DFT results

At the r²SCAN level, Ca2Ir3Si (space group R-3m) shows a mean atomic volume of 17.2 Å3/atom.

According to r2SCAN+rVV10, NaSO3F·H2O (space group P2_1) has a mean atomic volume of 11.8 Å3/atom.

According to PBE, RbNaO (space group P4/nmm) has a mean atomic volume of 18.8 Å3/atom.

According to r2SCAN+rVV10, CuBeS2 (space group P3m1) has a mean atomic volume of 15.7 Å3/atom.

According to PBE, Rb2CrS4 (space group C2/m) has a mean atomic volume of 31.5 Å3/atom.

According to PBE, Ca2HgPb (space group Fm-3m) has a mean atomic volume of 29.2 Å3/atom.

According to r²SCAN, LiIr2B (space group P6_3/mmc) has a mean atomic volume of 12.2 Å3/atom.

According to r²SCAN, Na2W3Mo3Se6 (space group P-6) has a mean atomic volume of 21.5 Å3/atom.

At the r2SCAN+rVV10 level, GeAs4Se (space group P3m1) shows a mean atomic volume of 22.6 Å3/atom.

According to PBE, NiMnCr2O6 (space group R3) has a mean atomic volume of 9.7 Å3/atom.

According to PBE, Nb3V3RhGa (space group R3) has a mean atomic volume of 15.5 Å3/atom.

At the r2SCAN+U level, Rb4NaCr3F12 (space group I4_1md) shows a mean atomic volume of 15.0 Å3/atom.

According to r²SCAN, SrMgMn2Sn2 (space group P4/nmm) has a mean atomic volume of 26.0 Å3/atom.

At the r2SCAN+rVV10 level, (NH4)2HPO4 (space group P21/c) shows a mean atomic volume of 8.1 Å3/atom. Experiment gives it a volume of 8.52 Å³/atom (diffraction).

At the r2SCAN+rVV10 level, Sr2V3O9 (space group P21) shows a mean atomic volume of 13.3 Å3/atom.

According to r²SCAN, LiUO3 (space group R3c) has a mean atomic volume of 12.8 Å3/atom.

According to PBE, Cs2Pt3Se4 (space group Fmmm) has a mean atomic volume of 31.5 Å3/atom.

At the r²SCAN level, Pb2GaSbO6 (space group Fm-3m) shows a mean atomic volume of 12.4 Å3/atom.

According to r2SCAN+rVV10, KAuCl2 (space group I4/mcm) has a mean atomic volume of 26.6 Å3/atom.

According to r2SCAN+rVV10, CsSiO2(OH) (space group Cc) has a mean atomic volume of 15.0 Å3/atom.

At the r2SCAN+rVV10 level, LiBC2 (space group Amm2) shows a mean atomic volume of 8.2 Å3/atom.

According to r2SCAN+rVV10, Cu2TiS2 (space group P-3m1) has a mean atomic volume of 15.0 Å3/atom.

At the PBE level, VFeB8 (space group P2/m) shows a mean atomic volume of 7.5 Å3/atom.

According to r²SCAN, BaLaInO4 (barium lanthanum indate) (space group P2_1) has a mean atomic volume of 16.4 Å3/atom.

According to r2SCAN+rVV10, KIn4 (space group I4/mmm) has a mean atomic volume of 29.3 Å3/atom.

At the r²SCAN level, Li2SnN2 (space group P-3m1) shows a mean atomic volume of 10.0 Å3/atom.

According to PBE, BaTe (barium monotelluride) (space group Cmcm) has a mean atomic volume of 41.2 Å3/atom. In the lab, BaTe (Fm-3m) shows a volume of 42.62 Å³/atom (diffraction).

At the r²SCAN level, CdFeO3 (space group R3) shows a mean atomic volume of 11.3 Å3/atom.

According to r²SCAN, Li2RuO4 (space group Pc) has a mean atomic volume of 13.2 Å3/atom.

At the r²SCAN level, Ni3SnP6 (space group C2/c) shows a mean atomic volume of 16.9 Å3/atom.

According to HSEsol, Ba2CuO2Br (space group R-3m) has a mean atomic volume of 25.2 Å3/atom. In the lab, Ba2CuO2Br (R-3m) shows a volume of 25.94 Å³/atom (diffraction).

At the r²SCAN level, MoBeB (space group P63/mmc) shows a mean atomic volume of 9.3 Å3/atom.